{"formula": "NbMnB3", "sg": "No. 63", "xc": "DFT (r2SCAN)", "volume per atom [Å³/atom]": 9.0}
{"formula": "B16TeSe15", "sg": "Cm", "xc": "r2SCAN+D4", "net spin moment [Bohr magnetons per atom]": 0.00}
{"formula": "α-hafnium tungstate", "xc": "r2SCAN+rVV10", "incompressibility [GPa]": 104, "measured": "bulk modulus = 69 GPa (α, 298 K)"}
{"formula": "Ba4Ge2O", "sg": "No. 11", "xc": "DFT (r2SCAN)", "volume per atom [Å³/atom]": 34.8}
{"formula": "Ti3Mo3B4", "sg": "No. 38", "xc": "DFT (r2SCAN)", "volume per atom [Å³/atom]": 11.4}
{"formula": "β-indium monoselenide", "sg": "No. 194", "xc": "hybrid DFT (HSE06)", "theoretical bandgap energy [eV]": 1.20, "measured": "band gap = 1.28 eV"}
{"formula": "RaBa5Ta36O96", "sg": "No. 5", "xc": "hybrid DFT (HSE06)", "theoretical bandgap energy [eV]": 3.78}
{"formula": "ZrVSi", "sg": "No. 129", "xc": "DFT (r2SCAN)", "crystal density [g/cm³]": 5.77, "formation energy ΔEcp relative to the most competing phases [meV/atom]": -68, "crystal binding energy relative to isolated atoms [eV atom⁻¹]": 5.81, "total DOS at the Fermi energy [per eV per atom]": 0.43}
{"formula": "Ba3AgCr4(PO4)8", "sg": "No. 1", "xc": "hybrid DFT (HSE06)", "volume per atom [Å³/atom]": 13.5}
{"formula": "Mn5B3", "sg": "I4/mcm", "case": "(001) surface", "xc": "DFT (r2SCAN)", "E_ads(O) from r2SCAN [eV]": -1.19}
{"formula": "Cu5S4", "sg": "No. 160", "xc": "r2SCAN+rVV10", "net spin moment [Bohr magnetons per atom]": 0.00}
{"formula": "pyrite-type SnO2", "sg": "Pa-3", "xc": "r2SCANh", "theoretical min. direct gap [eV]": 2.67, "crystal density [g/cm³]": 7.63, "formation energy ΔEcp relative to the most competing phases [meV/atom]": 104, "measured": "SnO2 (P42/mnm): band gap = 3.59 eV; SnO2 (cassiterite, P42/mnm): density = 7 g/cm³ (synthetic)"}
{"formula": "CdAlSbTe", "sg": "R3m", "case": "(01-18) surface", "xc": "r2SCAN+rVV10", "surface energy per unit area [J m⁻²]": 0.55}
{"formula": "Fe(SeO3)F", "sg": "P21/c", "xc": "r2SCAN+U", "crystal density [g/cm³]": 4.32, "formation energy ΔEcp relative to the most competing phases [meV/atom]": -19}
{"formula": "Sn7MoO16", "sg": "P-1", "xc": "DFT (r2SCAN)", "shear modulus [GPa]": 105, "modulus of elasticity [GPa]": 273}
{"formula": "K2Cu2GeSe4 (001) surface", "sg": "No. 72", "xc": "HSE06, as a correction to r2SCAN+rVV10", "HSE06 ionization potential [eV]": 2.49, "HSE06 electron affinity [eV]": 0.76}
{"formula": "B2 rhodium aluminide", "sg": "No. 221", "xc": "DFT (r2SCAN)", "enthalpy of formation [eV atom⁻¹]": -1.17, "measured": "formation enthalpy = -212.7 kJ/mol (powder, direct synthesis calorimetry)"}
{"formula": "K2In2Sb3", "sg": "No. 14", "xc": "r2SCAN+rVV10", "volume per atom [Å³/atom]": 34.7, "measured": "volume = 34.58 Å³/atom (diffraction)"}
{"formula": "Ca3Ga2N4", "sg": "No. 15", "xc": "hybrid DFT (HSE06)", "theoretical min. direct gap [eV]": 3.23, "theoretical band gap with SOC [eV]": 3.23}
{"formula": "ZrV2Se4", "sg": "No. 12", "xc": "r2SCAN+rVV10", "enthalpy of formation [eV atom⁻¹]": -1.24}
{"formula": "Cd2Zn2TeSe3", "sg": "C2", "xc": "DD-r2SCANH with spin-orbit coupling", "theoretical bandgap energy [eV]": 1.90}
{"formula": "wurtz-stannite Ag2CdGeS4", "xc": "DFT (r2SCAN)", "incompressibility [GPa]": 59}
{"formula": "NdPt3", "sg": "No. 221", "case": "compare: structure", "xc": "RPBE", "remark": "4f levels left out", "RPBE equilibrium volume [Å³/atom]": 18.97, "E_form (GGA-RPBE) [eV atom⁻¹]": -0.820, "measured": "volume = 16.72 Å³/atom (diffraction)"}
{"formula": "La3Nb8O24", "sg": "C2/m", "xc": "DFT (r2SCAN)", "shear modulus [GPa]": 78, "modulus of elasticity [GPa]": 206}
{"formula": "pyrite-type magnesium peroxide", "case": "As_O", "xc": "the study of a defect (r2SCAN, against HSE06's band edges)", "defect formation energy E_f (EF at midgap, most favorable chemical potentials) [eV]": 7.32}
{"formula": "BaZn(CO3)2", "sg": "No. 148", "xc": "hybrid DFT (HSE06)", "theoretical min. direct gap [eV]": 5.86, "theoretical band gap with SOC [eV]": 5.86}
{"formula": "HfZrOs2 (211) surface", "sg": "No. 225", "xc": "r2SCAN+rVV10", "work function Φ [eV]": 3.64}
{"formula": "MgSb2O6 (magnesium antimonate)", "sg": "No. 136", "xc": "r2SCAN+rVV10", "volume per atom [Å³/atom]": 11.1, "measured": "volume = 10.97 Å³/atom (diffraction)"}
{"formula": "h-yttrium indium oxide", "xc": "r2SCAN+rVV10", "equilibrium crystal shape (ECS) flatness": 1, "weighted surface energy of the Wulff shape [J m⁻²]": 1.44}
{"formula": "Ag7Cd4PdGe4S16", "sg": "No. 1", "xc": "r2SCANh", "volume per atom [Å³/atom]": 22.8}
{"formula": "C16 Zr2Ni (101) surface", "case": "non-spin-polarized", "xc": "DFT (r2SCAN)", "work function Φ [eV]": 3.52}
{"formula": "Sc3Pt2In3", "sg": "No. 189", "xc": "DFT (r2SCAN)", "volume per atom [Å³/atom]": 20.2}